Within r2SCAN+rVV10, AuTe2I in Pmma (remark: metallic, and in good metals electrons carry most of the heat) is found to have a B/G of 2.60, a longitudinal wave velocity of 2.76 km/s, a transverse elastic wave velocity vt of 1.39 km/s, an average acoustic velocity of 1.56 km/s, a Debye temperature θD of 148 K and a κ_min of 0.31 W/m-K. As measured, it has a Debye temperature of 140 K (calorimetric, heat capacity from 0.7 to 100 K).